With DFT (r2SCAN), we obtain for Hf5MnFe4 [P4/mmm, no. 123] a mean atomic volume of 15 Å³ per atom.

Calculations on Ru3RhAl4 [I4/mmm, no. 139] with r2SCAN+D3(BJ) yield a mean atomic volume of 13 Å³ per atom.

Calculations on Y4CoIrPd [P2/m, no. 10] with DFT (PBEsol) yield a mean atomic volume of 22 Å³ per atom.

Calculations on TaNO [I41md, no. 109] with DFT (PBEsol) yield a mean atomic volume of 13 Å³ per atom. When TaNO (P21/c) is measured, the volume is 10.76 Å³/atom (diffraction).